First-principles data

According to HSE06 hybrid DFT, Al4BaGeTe8 in C2, no. 5 has a theoretical band gap of 2.14 eV.
According to DFT (PBEsol), Ti4Lu3NdO14 in R32, no. 155 has a bulk modulus K of 148 GPa.
According to r2SCAN meta-GGA, V3Cr3GeSi in Ia-3 has a mean linear thermal expansion coefficient at 300 K within the full quasi-harmonic approximation (r2SCAN) of 7.4 ppm/K and a r²SCAN fraction of the positive part of CTE(300 K) compensated by modes with γi < 0 of 0.00 %.
According to r2SCAN+rVV10, Ga2Pt2Mg in P-3m1, no. 164 has a V/N of 16.7 Å³ per atom.
At the Boltzmann equation in r2SCAN+rVV10, with Zn's mass set to 9 level, ZnBe2Se3 in Cc (temperature: 300, grain: 20, mass of: Zn, mass: 9.0) shows a wave-like tunneling fraction of the lattice thermal conductivity at 300 K from the Boltzmann transport equation in r2SCAN with the mass of one element altered of 0.54 %, a r2SCAN BTE 4ph share of heat-carrying phonon scattering at T = 300 K with mass substitution on one element of 8.3 %, a mean free path above which phonons carry half of the heat at 300 K (Boltzmann transport equation, r²SCAN, altered mass for one element) of 185.5 nm, a BTE-calculated LTC along the a axis at 300 K using r2SCAN with one element assigned a different mass of 50.38 W m-1 K-1, a b-axis lattice thermal conductivity at 300 K (BTE, r2SCAN) with the atomic mass of one element changed of 45.49 W m-1 K-1 and a κL along c at 300 K (r2SCAN BTE, mass of one atomic species changed) of 49.83 W m-1 K-1.
Experiment gives ZnSrO2 (Pnma) a volume of 13.90 Å³/atom (diffraction). According to r2SCAN meta-GGA, ZnSrO2 in P3m1, no. 156 has a V/N of 14.9 Å³ per atom.
According to HSE06 hybrid DFT, La2BeAl2O7 in P-421m has a net spin moment of 0.00 μB/atom.
At the HSE06 hybrid DFT level, SnGe2O6 in P42/mnm shows a V/N of 10.2 Å³ per atom.
According to r2SCAN meta-GGA, the (116) surface of FeNi2 in I41/amd has a vacuum work function of 4.99 eV.
At the r2SCAN meta-GGA level, the (100) facet of ZnCdO2 in Pna21, no. 33 shows a VBM depth below vacuum of 5.64 eV.
At the r2SCAN meta-GGA level, Zr2MgN3 in P-3m1, no. 164 shows a net spin moment of 0.00 μB/atom.
According to r2SCAN meta-GGA, Mn7Ba9O21 in R-3c, no. 167 has a formation energy per atom of -2.64 eV atom⁻¹.